DFT results

crystal  space group  system  measured  method  remark  result
Ag3Co  P-6m2, hexagonal  -1% biaxial strain in the (0001) plane  -  DFT-PBE  doubtful  energy relative to the unstrained cell 2.182 meV/atom
KRbH4N2  Pm, monoclinic  +0.75% uniaxial strain along [100]  -  DFT (LDA)  -  energy relative to the unstrained cell 0.027 meV/atom; uniaxial stress, positive in tension 0.221 GPa
AlGa2As3  Imm2, orthorhombic  -  -  DFT-PBE  -  volume 24 Å³/atom
Ta2HfC3  P-3m1, trigonal  -1.5% uniaxial strain along [1-100]  -  DFT-PBEsol  -  density of states within about 0.2 eV of the Fermi level 0.277 states/eV per atom; energy relative to the unstrained cell 4.037 meV/atom; uniaxial stress, positive in tension -7.595 GPa
HfN (hafnium nitride)  P6_3mc, hexagonal  -  -  DFT (LDA)  doubtful: it includes the strain energy of another functional's geometry  energy relative to the P63/mmc structure 518.1 meV/atom
Pt6GeSi2  P-6, hexagonal  -  -  DFT (LDA)  -  density of states within about 0.2 eV of the Fermi level 0.211 states/eV per atom
GaIn2ScN4  P3m1, trigonal  +1.2% biaxial strain in the (0001) plane  -  DFT-PBE  -  strain normal to the (0001) plane -0.927 %
tetragonal barium titanate  P4mm, tetragonal  -  formation enthalpy = -1660 kJ/mol (298 K, Barin's thermochemical tables)  DFT (LDA)  -  formation energy -3.5 eV/atom
WC2  P6_222, hexagonal  -  -  DFT-PBE  -  density 12.85 g/cm³; mean distance to the nearest neighbour 2.166 Å; lattice constant a 4.114 Å; lattice constant c 5.499 Å; mean distance from the C site to its 10 nearest neighbours 2.296 Å
Ga4PAs2Sb  Amm2, orthorhombic  +2% uniaxial strain along [010]  -  DFT-PBE  -  energy relative to the unstrained cell 2.787 meV/atom; uniaxial stress, positive in tension 1.879 GPa
face-centered cubic copper  -  -  C44 = 75.3 GPa (cubic, single crystal, 298 K, adiabatic)  rVV10  -  elastic constant C44 74.89 GPa
In3Ag5Cu2  Pm, monoclinic  -  -  DFT-PBE  -  computed band gap 0.0 eV
wurtzite zinc sulfide  -  -  -  DFT-PBEsol  -  lowest optical phonon at the zone centre (negative if imaginary) 66.87 cm⁻¹
Li2PbPBi  P4mm, tetragonal  -  -  PET-MAD-S 1.6 (machine-learned potential)  without LO-TO splitting  highest zone-center phonon 427 cm-1
PbS2O5  P2_1/c, monoclinic  on the lattice of PbSe2O5  -  DFT-HSE06  -  computed smallest direct gap 5.153 eV
SnTi2PbO6  P4/mmm, tetragonal  at 4.5 GPa  -  PBE+U  -  computed band gap 1.5 eV
D022 hafnium trialuminide  -  -  -  RPBE  -  density of states within about 0.2 eV of the Fermi level 0.326 states/eV per atom; mean Fermi velocity 6.425 10⁵ m/s
Sn2TiS6  -  free-standing 2D crystal, +0.75% biaxial strain in its plane  -  PET-OMAD-S (machine-learned potential)  -  energy relative to the unstrained cell 1.068 meV/atom; mean in-plane stress, positive in tension 0.608 N/m
CuMnTe2  P-3m1, trigonal  +1.5% shear strain between [11-20] and [0001]  -  DFT-PBE  -  density of states within about 0.2 eV of the Fermi level 0.460 states/eV per atom; mean Fermi velocity 4.916 10⁵ m/s; spin polarisation near the Fermi level 29.15 %; largest spin moment on one atom 3.844 μB; energy relative to the unstrained cell 0.242 meV/atom; shear stress 0.229 GPa
TaWC2  P-3m1  -  -  DFT-PBEsol  -  density of states within about 0.2 eV of the Fermi level 0.458 states/eV per atom; mean Fermi velocity 4.537 10⁵ m/s
Al2TlCP  P4mm, tetragonal  -  -  rev-vdW-DF2  -  volume 20 Å³/atom
Cu3ScSe3  R-3, rhombohedral  at 10 GPa  -  vdW-DF  -  computed band gap 0.8 eV
theta-alumina  C2/m, monoclinic  +2% uniaxial strain along [001]  -  DFT-PBE  -  hole mass (harmonic mean over directions) 4.069 m_e; energy relative to the unstrained cell 3.043 meV/atom; uniaxial stress, positive in tension 4.971 GPa
Ba2FeNbO6 (barium iron niobate)  P4/mmm, tetragonal  -3% biaxial strain in the (110) plane  -  DFT-HSE06  not the ground state  computed band gap 0.0 eV